r2SCAN+rVV10 gives CO2 (P4_2/mnm) a formation energy from the elements of -1.38 eV per atom.
r²SCAN predicts that stannite Cu2ZnGeS4 (I-42m) has a formation energy from the elements of -0.56 eV per atom.
r²SCAN predicts that intermetallic TiIrZn2 (Fm-3m) has a formation energy from the elements of -0.42 eV per atom.
r2SCAN+rVV10 gives Sr3Ga3N5 (P-1) a formation energy from the elements of -0.83 eV per atom.
r²SCAN gives FeB-type TiSi a formation energy from the elements of -0.80 eV per atom. When it is measured, the formation enthalpy is -143 kJ/mol (mass spectrometry).
r²SCAN predicts that intermetallic Pm3Au5 (Cmcm) has a formation energy from the elements of -0.85 eV per atom.
r2SCAN+D4 predicts that TaNbSe (P4/nmm) has a formation energy from the elements of -0.62 eV per atom.
r²SCAN predicts that KTaWO6 (Ima2) has a formation energy from the elements of -2.69 eV per atom.
r2SCAN+rVV10 predicts that Sc4Sb3Se (R-3m) has a formation energy from the elements of -1.30 eV per atom.
r²SCAN gives Ca2HfO4 (Pbca) a formation energy from the elements of -3.51 eV per atom.
r2SCAN+rVV10 predicts that Ga2GeS (I-42d) has a formation energy from the elements of -0.37 eV per atom.
r²SCAN gives Ag16Hg7RuSi8O32 (P1) a formation energy from the elements of -1.23 eV per atom.